Calculated properties

HfZrGe2 (Pmc21) by r2SCAN → average volume per atom 18.5 Å^3/atom
Y5IrIn4 (P4/mmm) by r2SCAN → average volume per atom 25.2 Å^3/atom
Ca5Mg2Al (Pbam) by r2SCAN → average volume per atom 32.6 Å^3/atom
FeCo7 (P4/mmm) by r2SCAN → average volume per atom 11.1 Å^3/atom
K2CrWN4 (P1) by r2SCAN → average volume per atom 16.8 Å^3/atom
Rb2BaSnSe4 (I-42m) by r2SCAN+rVV10 → average volume per atom 32.6 Å^3/atom
DyPdSn (Pnma) by r2SCAN → average volume per atom 21.9 Å^3/atom; vs expt.: volume 21.63 Å³/atom (diffraction)
K2CdNpS4 (P2/m) by r2SCAN+rVV10 → average volume per atom 25.1 Å^3/atom
Co2Pd9Pt (P4/mmm) by r2SCAN → average volume per atom 14.5 Å^3/atom
LaNi3CuZn (P2/m) by r2SCAN → average volume per atom 14.8 Å^3/atom
AgAuSe (Cc) by r2SCAN+rVV10 → average volume per atom 24.7 Å^3/atom
Zr6IrZn3 (P21/m) by r2SCAN → average volume per atom 19.2 Å^3/atom